Calculations on MgZn₃S₂Te₂ (Cm) with SevenNet-l3i5 (machine-learned potential) yield a volume of 25.8 Å^3/atom. Calculations on InSn2Sb (I-42d) with SevenNet-l3i5 (machine-learned potential) yield a volume of 38.1 Å^3/atom. With r2SCAN, we obtain for La₄Y₂C₃Se₃ (C2/m) a volume of 23.3 Å^3/atom. With PBEsol, we obtain for TaTiV₃W (R3m) a volume of 15.0 Å^3/atom. Calculations on Au₂AgInSb (P3m1) with r2SCAN yield a volume of 22.5 Å^3/atom. With PBEsol, we obtain for MgMnIn₄S₈ (R3m) a volume of 21.9 Å^3/atom. With r2SCAN, we obtain for In₂Al₃PAs₄ (Cm) a volume of 24.4 Å^3/atom. Calculations on Sc₂Co₂Si (C2/c) with MACE-MPA-0 (machine-learned potential) yield a volume of 15.1 Å^3/atom. Measurements on In2O3 (R-3c) find a volume of 12.61 Å³/atom (diffraction). Calculations on corundum-type In2O3 (R-3c) with PBEsol yield a volume of 12.8 Å^3/atom. With r2SCAN, we obtain for YCoNi₃Sn₆ (Cm) a volume of 19.2 Å^3/atom. With r2SCAN, we obtain for Y4N2STe2 (C2/m) a volume of 24.3 Å^3/atom. Calculations on In₂GaAs₃ (Cmc2₁) with HSE06 yield a volume of 26.6 Å^3/atom. Experimentally, AgNCO (P21/m) has a volume of 14.89 Å³/atom (diffraction). Calculations on AgNCO (P2₁/m) with HSE06+D3 yield a volume of 16.0 Å^3/atom. Calculations on Sr₄CaCdPNBi₂ (P4mm) with SevenNet-l3i5 (machine-learned potential) yield a volume of 31.1 Å^3/atom. Calculations on AgCu4Al2 (I4/mmm) with PBEsol yield a volume of 12.9 Å^3/atom. With r2SCAN, we obtain for MnIr₄ (I4/m) (remark: not the ground state) a volume of 14.1 Å^3/atom. With PET-MAD-S 1.6+D3(BJ) (machine-learned potential), we obtain for In₂Te₂S₃ (C2/m) a volume of 27.7 Å^3/atom. Calculations on NaSr₃PbB₃N₆ (R3̄m) with HSE06 yield a volume of 15.3 Å^3/atom. Calculations on Co₃NiCu₆ (C2) with EAM (force field) yield a volume of 11.5 Å^3/atom. With PET-OMat-S (machine-learned potential), we obtain for Ca₆AgGa₅ (Cmmm) a volume of 25.0 Å^3/atom. Calculations on InAl₃As₄ (P3m1) with PBEsol yield a volume of 24.2 Å^3/atom. Calculations on Ti6Ga2Se (Fm-3m) with PBEsol yield a volume of 17.3 Å^3/atom. With MACE-MPA-0 (machine-learned potential), we obtain for GaAlNP (Pmc2₁) a volume of 15.4 Å^3/atom. Calculations on Ca₈Pd₃Au₃Zn₂ (Fmm2) with PBEsol yield a volume of 24.1 Å^3/atom. With PBEsol, we obtain for Sc₃CuAg₂Se₆ (P3̄1m) a volume of 20.1 Å^3/atom. Calculations on YAuO₂ (P6₃/mmc) with PBEsol yield a volume of 16.2 Å^3/atom. Calculations on WRuNi2 (P4/mmm) with PBEsol yield a volume of 12.4 Å^3/atom. Calculations on Bi₂InSbSTe₅ (Pm) with r2SCAN+D3(BJ) yield a volume of 32.1 Å^3/atom. Calculations on Rb₂NbO₃F (I4mm) with r2SCAN yield a volume of 16.6 Å^3/atom. With MS0, we obtain for CrMoRu₆ (P6̄m2) a volume of 13.4 Å^3/atom. Calculations on Sb6TeSe3 (Pm) with r2SCAN yield a volume of 29.6 Å^3/atom. Calculations on Ir₅Cu₂ (Immm) with PBEsol yield a volume of 13.4 Å^3/atom.